Simulation summary

crystal  space group  method  ΔH$_f$ [eV atom⁻¹]  experimental value
gamma-Cl$_2$Pd  -  HSE06+D3  -0.67  Cl2Pd (phase not stated): formation enthalpy -199 kJ/mol (298 K)
LiV4S8  P63/mmc  DFT-PBEsol  -1.08  -
FOY  I$\bar{4}$m2  DFT-r2SCAN  -3.92  FOY (R-3m): formation enthalpy -1235 kJ/mol (powder, 298 K, oxide melt drop solution calorimetry)
BaGe$_2$PtSb  I4mm  DFT-r2SCAN  -0.71  -
TlCuTe  Pnma  DFT-r2SCAN  -0.20  -
HgTe$_3$Tl$_4$  Ibam  r2SCAN+rVV10  -0.29  -
GeRh$_2$Te$_2$  P$\bar{3}$m1  r2SCAN+rVV10  -0.33  -
Ti3Se3SBr4  Pm  r2SCAN+rVV10  -1.33  -